Calculated properties

crystal  space group  method  atomic volume [A^3/atom]  experimental value
tetragonal Pt₄B  P4/nmm, No. 129  r2SCAN  14  -
D024 HfPd3  P63/mmc  r2SCAN  16  volume 15.57 Å³/atom (diffraction)